First-principles data

Bi3O4I (P4/mmm) was studied in PBEsol, where its volume equals 18.8 Å³ per atom.
HfZr2Ta3Mn6 (Cmmm) was studied in PBEsol (remark: doubtful: it relaxed to a cell whose proportions differ from the given one's by over 8%), where its volume equals 14.6 Å³ per atom.
Within r2SCAN, Ni5SiAs (P4/mmm) is found to have a volume of 11.6 Å³ per atom.
Within r2SCAN, CaIrRuSn2 (I-4m2) is found to have a volume of 21.8 Å³ per atom.
Within r2SCAN, SrCaTi2SnO8 (Cm) is found to have a volume of 13.4 Å³ per atom.
Within PBEsol, Li6YLuP4 (C2/m) is found to have a volume of 15.3 Å³ per atom.
YTlGeI6 (P312) was studied in r2SCAN+SOC, where its volume equals 43.7 Å³ per atom.
Within r2SCAN, LiAlI4 (lithium tetraiodoaluminate) (I-4) is found to have a volume of 41.1 Å³ per atom.
ScRhPtSn (I-4m2) was studied in r2SCAN, where its volume equals 16.9 Å³ per atom.
Within CHGNet 0.3.0 (machine-learned potential), GaAl3N4 (Pm) is found to have a volume of 10.9 Å³ per atom.
Within SCAN+rVV10, ZrW2S5Se (Cm) (at 4.5 GPa) is found to have a volume of 18.6 Å³ per atom.
Within r2SCAN, Mg3Au3Ge (R-3m) is found to have a volume of 19.3 Å³ per atom.
TaTiSi (I4/mmm) was studied in r2SCAN, where its volume equals 15.5 Å³ per atom.
MgGa2Se2Te2 (C2) was studied in MACE-MPA-0 (machine-learned potential), where its volume equals 29.9 Å³ per atom.
HgSb2Se2Cl2 (C2/m) (+0.8% biaxial strain in the (001) plane) was studied in PBEsol, where its volume equals 27.5 Å³ per atom.
Within r2SCAN+D3(BJ), 3R-tungsten disulfide (R3m) (-0.5% uniaxial strain along [11-20]) is found to have a volume of 17.9 Å³ per atom. Experimentally, unstrained WS2 (R3m) has a volume of 17.74 Å³/atom (diffraction).